Calculations on Zr3TiS5Se3 [P3m1] with optB88-vdW yield a computed minimum vertical band gap of 0.346 eV.

With vdW-DF-C09, we obtain for wurtzite AlSb [P6_3mc, No. 186] a computed minimum vertical band gap of 1.100 eV. Experimentally, AlSb (F-43m) has a smallest direct gap of 2.3 eV.

With r²SCAN, we obtain for epsilon-InSe [P-6m2] a computed minimum vertical band gap of 0.693 eV. Experimentally, InSe (P-6m2) has a band gap of 1.31 eV (4 K, near-band-edge photoluminescence peak).

With GGA-PBE, we obtain for ordered Cd0.25Mg0.25Zn0.5Te [Pmm2, No. 25] (under uniaxial strain of +4.5% in the [010] direction) a computed minimum vertical band gap of 0.950 eV.